{"compound": "layered Cs3Sb2I9", "method": "r2SCAN+D3", "volume per atom [A^3/atom]": 46, "experiment": "volume = 46.04 Å³/atom (diffraction)"}
{"compound": "C15 HfZn2", "space_group": "No. 227", "method": "r²SCAN", "longitudinal sound speed [km s⁻¹]": 4.60, "transverse sound velocity v_t [km s⁻¹]": 2.69, "Debye temperature θ_D [K]": 352, "experiment": "Debye temperature = 289 K (calorimetric, low-temperature thermal measurement)"}
{"compound": "L21 Pd2ZrAl", "method": "PBE+D3", "heat of formation [eV/atom]": -0.8}
{"compound": "Sr2CdGe2OS6", "space_group": "P-421m", "method": "B3LYP", "heat of formation [eV/atom]": -1.4}
{"compound": "cubic FeGe", "method": "AM05", "calculated energy band gap [eV]": 0.0, "experiment": "band gap = 0 eV (a metal, no gap)"}
{"compound": "half-Heusler TiCoSb", "method": "HSE", "calculated minimum vertical gap between the valence and conduction bands [eV]": 2.45}
{"compound": "PrLuSe3", "space_group": "Cmcm", "method": "GGA-PBE", "heat of formation [eV/atom]": -1.9}
{"compound": "uvarovite (Ca3Cr2Si3O12)", "method": "optB86b-vdW", "lattice constant a [Å]": 12.022, "experiment": "a = 11.95 Å (uvarovite (garnet, S1_4))"}